Compound	Symmetry	System	Theory	Remark	Result	measured
Ga3P2Sb	Imm2	(010) slab, d_slab = 6.1 Å	HSE	-	IP 4.8 eV	-
Si7C	P-43m	-	GGA-PBEsol	-	volume per atom 17 Å³/atom	-
PtIrPd2Ge2Si2	Pm	-	PW91	-	calculated bandgap 0.0 eV	-
CoNi	Fd-3m	(001) slab, d_slab = 5.2 Å	rev-vdW-DF2	-	calculated bandgap 0.0 eV	-
ZnO (zinc oxide)	F-43m	In-for-Zn substitution, site fraction 1/16	GGA-PBE	-	calculated maximum bandgap in the neighbourhood of the Fermi energy 0.433 eV; calculated highest occupied to lowest unoccupied eigenvalue gap 0.000 eV	undoped ZnO (zinc blende, F-43m): band gap = 3.27 eV
MoSTe	P-3m1	freestanding sheet, 1L	HSE06@PBE	doubtful	EA 3.0 eV	-
fluorite-type cobalt disilicide	Fm-3m	As-for-Si substitution, site fraction 1/16	GGA-PBEsol	-	DOS within ~0.4 eV of EF 0.316 states/eV per atom	-
TaNbSSe3	P3m1	neutral Nb vacancy, 24 atoms/cell	PBE+D3(BJ)	-	average outward relaxation of the first-neighbor shell around the defect 0.016 Å; maximum atomic displacement in the host lattice 0.098 Å	-
ordered Sn0.5Ge0.5	Pmma	-	GGA-PBEsol	-	DOS within ~0.4 eV of EF 0.122 states/eV per atom	-
ordered MoSe0.5Te1.5	P2_1/m	neutral Se vacancy, 24-atom host supercell, chemical potentials taken from the elemental phases	vdW-DF2	doubtful: it includes the strain energy of another functional's geometry	defect formation energy 2.2 eV	-
AlGa2P3	Cmc2_1	(100) slab, d_slab = 17.5 Å	rSCAN	-	EA 3.9 eV	-
PtCoO2	R-3m	(11-20) surface, 4.2 Å film	PBE+U	-	DOS within ~0.2 eV of EF 0.542 states/eV per atom	-
ThIrGa	P31m	Cu substituting for Ir (next to 3 Ga and 6 Th), 1 in 9	r2SCAN+SOC	doubtful: it includes the strain energy of another functional's geometry	substitution energy E_sub 1.6 eV	-
CrB4 (chromium tetraboride)	Immm	(110) slab, d_slab = 4.9 Å	GGA-PBE	doubtful	work function 5.2 eV	-
Si2GeC	P-4m2	-	GGA-PBEsol	-	volume per atom 15 Å³/atom	-
bismuth-I	-	(11-20) slab, d_slab = 9.2 Å	LDA	-	work function 4.4 eV	Bi (R-3m): work function = 4.17 eV (contact potential)
Ag2InGaS4	I-4	neutral Ag vacancy (site 2 of 2), 32-atom host supercell, chemical potentials taken from the elemental phases	GGA-PBE	-	defect formation energy 1.1 eV	-
In6Ga6P9SbAs2	Pm	-	GGA-PBEsol	-	theoretical density 4.838 g/cc; mean nearest-neighbour distance 2.434 Å; unit cell dimension a 7.046 Å; cell length b 8.135 Å; unit cell dimension c 9.927 Å; conventional unit-cell parameter β 90.55 degrees	-
InGa4AlN6	P3m1	-	GGA-PBEsol	-	unit cell dimension a 3.222 Å; unit cell dimension c 15.83 Å	-
Hf2SnS6	C2/m	freestanding sheet, 1L	r2SCAN+D3(BJ)	-	CBM effective mass 0.47 m0	-
Ga3P2As	I-4m2	(100) slab, d_slab = 7.7 Å	PW91	-	EA 4.0 eV	-
WGeSi	Cmmm	(100) slab, d_slab = 4.7 Å	GGA-PBE	-	surface energy γ 1.8 J/m2	-
Sn2Pb6Se5Te2S	Pm	-	r²SCAN	doubtful: it includes the strain energy of another functional's geometry	formation energy -0.5 eV/atom	-
ordered Ga0.4Al0.6	C2/m	-	GGA-PBE	-	unit cell dimension a 9.496 Å; cell length b 2.945 Å; unit cell dimension c 7.137 Å; theoretical density 4.247 g/cc; mean nearest-neighbour distance 2.858 Å; conventional unit-cell parameter β 120.3 degrees	-
BiSbS2I2	Pmc21	sheet, 1 layer	PBE+D3(BJ)	-	calculated lowest direct bandgap 1.871 eV	-
Li2ScInO4	I-4m2	(100) surface, 4.2 Å film	r²SCAN	-	calculated bandgap 3.0 eV	-
ordered Mo0.5W0.5Co2	F-43m	Mn-for-Co substitution, 25% Mn-doped	WC	-	DOS within ~0.4 eV of EF 1.282 states/eV per atom; spin polarization ratio near the Fermi energy 11.12 %; total spin magnetic moment of the cell 2.853 μ_B; largest atomic spin magnetic moment 1.619 μ_B	-
MoSSe	P6_3mc	-	r²SCAN	-	hole effective mass mh* harmonically averaged over directions 0.762 m0	-
ordered RuGe0.5Si0.5	P4/mmm	(110) slab, d_slab = 4.2 Å	GGA-PBEsol	-	calculated bandgap 0.0 eV	bulk RuGe0.5Si0.5 (alloy, P213): band gap = 0.2 eV (electrical transport)
SrMgHf2O6	I-42m	-	GGA-PBEsol	-	CBM effective mass 0.41 m0	-
cubic BaCl2	Fm-3m	(110) surface, 10.3 Å film	r²SCAN	-	IP 6.6 eV	-
Zn2SO	P-4m2	-	GGA-PBEsol	doubtful: it includes the strain energy of another functional's geometry	formation energy referenced to the F-43m phases of ZnO and ZnS 97.58 meV/atom	-